Within PET-OMat-S (machine-learned potential), GaGe2Bi (space group I-42d, #122) is found to have a V/N of 28.8 Å³/atom.
Hg2Zn3S5 (space group R3m, #160) was studied in vdW-DF3-opt1, where its V/N equals 21.7 Å³/atom.
Within PBEsol, VFe2 (space group I4/mmm, #139) (remark: doubtful) is found to have a B0 of 213 GPa.
Li2CdSnS3Se (space group Cm) was studied in HSE06, where its average distance between Li and its 4 nearest neighbours equals 2.459 Å.
Within PBEsol, Nb4InC2S (space group P-6m2) is found to have a mean density of states in a window of roughly ±0.2 eV centred on EF of 0.386 states/eV per atom, a Hill-averaged shear modulus GH of 110.4 GPa, a Hill-averaged Young's modulus of 277.3 GPa, a c11 of 322.9 GPa, a c12 of 87.83 GPa and a c13 of 144.7 GPa.
Nb4Pd (space group C2/m) was studied in MACE-MPA-0 (machine-learned potential), where its V/N equals 17.6 Å³/atom.
TaTiC (space group Cm, #8) was studied in r²SCAN, where its V/N equals 13.4 Å³/atom.
Within PBEsol, Ba2TeCl2 (space group P-3m1, #164) (remark: without LO-TO splitting) is found to have a highest Γ-point phonon frequency of 161 cm^-1.
KLi2Sb (space group R3m, #160) was studied in PBEsol, where its mass per unit volume equals 2.440 g cm⁻³, its average nearest-neighbor distance ⟨dNN⟩ equals 2.859 Å, its unit cell dimension a equals 4.762 Å, its cell parameter along the c axis equals 18.17 Å and its average nearest-neighbor distance at the 6-coordinate Sb site equals 2.782 Å.
PtGe2 (space group Fm-3m) was studied in WC, where its V/N equals 18.1 Å³/atom. In experiments on PtGe2 (Pnnm), the volume is 17.39 Å³/atom (diffraction).
Within optB88-vdW, Mg6Pd2Cu (space group P-3m1, #164) is found to have a mean density of states in a window of roughly ±0.2 eV centred on EF of 0.362 states/eV per atom.
Within PBEsol+DMFT, WC-type MoN (space group P-6m2) is found to have a highest long-lived on-site d-electron moment in the paramagnetic (PM) phase of 0.092 Bohr magnetons, a maximum instantaneous local moment of a d shell of 1.698 Bohr magnetons and a quasiparticle mass enhancement factor m*/mb of 1.114.
Within SevenNet-0 (machine-learned potential), Sr2LuAsO6 (space group C2/m, #12) is found to have a V/N of 12.9 Å³/atom.
Within vdW-DF-cx, Sc2GeTe (space group P63/mmc) is found to have a mean density of states in a window of roughly ±0.2 eV centred on EF of 0.219 states/eV per atom.
Within LDA, CuPbBi (space group F-43m, #216) (at 3 GPa) is found to have a V/N of 23.2 Å³/atom.
Al2In2N2PAs (space group Pmm2, #25) (+2% biaxial strain in the (100) plane) was studied in PBEsol (remark: without LO-TO splitting), where its highest Γ-point phonon frequency equals 545 cm^-1.
Ti4CuAl3 (space group P3m1, #156) was studied in PBEsol, where its V/N equals 15.8 Å³/atom.
Within r²SCAN, Mg4SSe3 (space group Pmmm, #47) is found to have a formation energy from the elements of -1.51 eV atom⁻¹.
Cu3NiAl8 (space group Pm-3m, #221) was studied in r²SCAN, where its mass per unit volume equals 4.147 g cm⁻³, its average nearest-neighbor distance ⟨dNN⟩ equals 2.443 Å, its unit cell dimension a equals 5.711 Å and its average nearest-neighbor distance at the 8-coordinate Cu site equals 2.488 Å.
Sb2S2Se (space group R-3m, #166) (at 1.5 GPa) was studied in optPBE-vdW (remark: without LO-TO splitting), where its highest Γ-point phonon frequency equals 271 cm^-1.
LaZrAs (space group P4/nmm) was studied in MS-PBEl, where its V/N equals 24.8 Å³/atom.
stannite Cu2ZnSiTe4 (space group I-42m, #121) (-0.75% uniaxial strain along [110]) was studied in r²SCAN, where its E(ε) − E(0) equals 0.351 meV per atom and its σ (uniaxial, tension positive) equals -0.566 GPa.
Within HSE06, Sr4CaCdO6 (space group C2/m, #12) is found to have an average distance between Cd and its 6 nearest neighbours of 2.454 Å and an average distance between Ca and its 6 nearest neighbours of 2.442 Å.
Within r²SCAN, RbNbSe3 (space group Cmc2_1, #36) is found to have a V/N of 29.7 Å³/atom.
Within PBEsol, NaNO2 (space group Imm2) is found to have a V/N of 13.3 Å³/atom. In experiments on NaNO2 (Imm2), the volume is 13.00 Å³/atom (30 K, diffraction).
Within MACE-MPA-0+D3(BJ) (machine-learned potential), BeHg2O3 (space group Imm2) is found to have a V/N of 13.1 Å³/atom.
Within rVV10, Hf2Ti2SSe7 (space group P3m1, #156) is found to have a formation energy from the elements of -1.22 eV atom⁻¹.
Within PBEsol, FePd3Al4 (space group P4/mmm, #123) is found to have a V/N of 13.4 Å³/atom.
Within optB88-vdW, SnTiTe4 (space group P2/m, #10) (at 1.5 GPa) is found to have a lowest ω_opt(Γ) (< 0 if imaginary) of 48.67 cm^-1.
Within HISS, Ca3Cd2Sb4 (space group C2/m, #12) is found to have a computed bandgap energy of 0.00 eV.
In3AlNSb3 (space group Amm2) was studied in PET-MAD-S 1.6 (machine-learned potential) (remark: without LO-TO splitting), where its highest Γ-point phonon frequency equals 450 cm^-1.
rutile VO2 was studied in HSE12s, where its max. atomic spin moment ms equals 0.883 Bohr magnetons.